DFT results

1. tetragonal Sr2RuTaO6 in P4/mmm, no. 123: MACE-MPA-0 (machine-learned potential) Voigt–Reuss–Hill shear modulus 65.83 GPa, Young's modulus (Voigt–Reuss–Hill average) 173.6 GPa
2. Nb4CN3 in P-3m1: r2SCAN+D3(BJ)-ATM theoretical energy gap 0.00 eV
3. trigonal Mo2SeTe3 in P3m1, no. 156, under 1 GPa pressure: DFT (LDA) theoretical energy gap 0.47 eV
4. Mg3PbS4 in Pm-3m: PET-OMat-S (machine-learned potential) lowest zone-center optical phonon frequency (negative if imaginary) 67.96 cm⁻¹
5. triclinic K2Li8TaNbO10 in P1, no. 1, under biaxial strain of -0.8% in the (010) plane: DFT (LDA) maximum distance from Ta to its first-shell neighbors 2.264 Å, strain along the (010) plane normal 0.532 %
6. L12 TiPt3 in Pm-3m, +1% biaxial strain in the (110) plane: MEAM (force field) average volume per atom 15.5 Å3/atom [experiment: unstrained TiPt3 (Pm-3m): volume = 14.80 Å³/atom (diffraction)]
7. orthorhombic Pb2ZrTiO6 in Pmm2, no. 25: DFT-PBEsol (remark: doubtful) effective mass of electrons 0.85 m_0
8. rhombohedral Mg2Ag3Zn in R-3m, no. 166, in the Mg2Cu3Zn lattice: DFT-PBEsol N(E) within ~0.2 eV of E_F 0.351 states/eV per atom
9. tetragonal YSc2InN4 in I-4m2, no. 119: DFT-PBEsol elastic Debye temperature θ_D 659.8 K
10. ZrHfO4 in I-4m2: DFT-PBEsol static dielectric constant 14.1 [experiment: Hf0.5Zr0.5O2 (alloy): static permittivity = 61 (10 nm film, 1 kHz, zero bias, oxygen-deficient (0.1 s ozone dose), mixed orthorhombic/tetragonal, small-signal capacitance)]
11. L12 Ni3Fe, under biaxial strain of +2% in the (001) plane: DFT-PBEsol theoretical energy gap 0.00 eV
12. tetragonal Mg2CdFeO4 in P4/mmm, no. 123, under 10 GPa pressure: DFT-PBE net magnetization 0.37 μB per atom
13. rhombohedral Sc8AlInN10 in R-3m, no. 166, under 12 GPa pressure: DFT-HSE06 theoretical direct band gap 2.276 eV
14. cubic Ge5SiN8 in F-43m, no. 216, uniaxial strain ∥ [001]: +0.5%: DFT-PBE theoretical direct band gap 1.870 eV
15. Y2MoN2O2 in P-6m2: DFT-PBEsol average volume per atom 13.3 Å3/atom
16. ZnCdTe2 in P-4m2: DFT-r2SCAN average volume per atom 31.5 Å3/atom
17. CaCd2Sb2 in P-3m1: PET-OMat-S (machine-learned potential) average volume per atom 29.5 Å3/atom [experiment: volume = 28.44 Å³/atom (diffraction)]
18. GeSiO4 in Cmmm, +1.5% biaxial strain in the (001) plane: DFT-PBEsol strain energy per atom 4.665 meV per atom, average in-plane stress (σ_xx + σ_yy)/2 (tensile > 0) 6.049 GPa
19. TiSTe, sheet, -1% biaxial strain in its plane: DFT-PBE strain energy per atom 1.649 meV per atom, mean normal membrane stress (tension positive) -0.699 N/m
20. tetragonal TiNbCo6 in P4/mmm, no. 123, under biaxial strain of -1.5% in the (001) plane: DFT-r2SCAN unit-cell parameter a 3.521 Å, c-axis lattice parameter 7.238 Å, calculated density 9.150 g/cm³, avg. NN distance r_NN 2.489 Å, minimum distance from Nb to its nearest neighbors 2.489 Å, maximum distance from Nb to its first-shell neighbors 2.543 Å
21. tetragonal Pb2SSe in P4/nmm, no. 129, under biaxial strain of -1.5% in the (001) plane: DFT-HSE06 theoretical energy gap 0.71 eV [experiment: unstrained PbS0.5Se0.5 (alloy, Fm-3m): band gap = 0.33 eV (300 K)]
22. 4H diamond (C) in P63/mmc, +0.8% uniaxial strain along [0001]: Tersoff (force field) strain energy per atom 1.453 meV per atom, applied uniaxial stress (σ > 0 for tension) 10.15 GPa
23. monoclinic MgCd3ZnTe5 in Cm, no. 8: DFT-r2SCAN effective mass of electrons 0.12 m_0
24. trigonal MgCdZnO3 in P3m1, no. 156, uniaxial strain ∥ [0001]: +1.5%: PBE+D3 (remark: without LO-TO splitting) ω_max(Γ) 583 cm⁻¹
25. rhombohedral CdMgSn2O6 in R3, no. 146, under biaxial strain of +1.2% in the (11-20) plane: DFT-PBE average volume per atom 12.7 Å3/atom
26. cubic Fe in Fm-3m, no. 225: r2SCAN+SOC (remark: doubtful) N(E) within ~0.2 eV of E_F 1.588 states/eV per atom, average Fermi velocity 3.764 10⁵ m/s
27. L10 NiFe in P4/mmm, started as P4/mmm: DFT-PBE formation energy from the elements -0.06 eV/atom
28. tetragonal Bi2O2Se in I4/mmm, no. 139, uniaxial strain ∥ [001]: +4.5%: MACE-MPA-0+D3(BJ) (machine-learned potential) (remark: without LO-TO splitting) ω_max(Γ) 439 cm⁻¹
29. monoclinic SrMn3O6 in C2/m, no. 12: PBE+U maximum local spin moment 3.810 Bohr magnetons
30. rhombohedral Sc3GaO6 in R3, no. 146, under 12 GPa pressure: DFT (LDA) effective mass of electrons 1.92 m_0
31. orthorhombic Zr2TiTaSi4 in Pmm2, no. 25: optB88-vdW theoretical energy gap 0.00 eV
32. orthorhombic Cd3ZnS3Se in Ima2, no. 46: DFT-PBEsol formation energy from the elements -0.65 eV/atom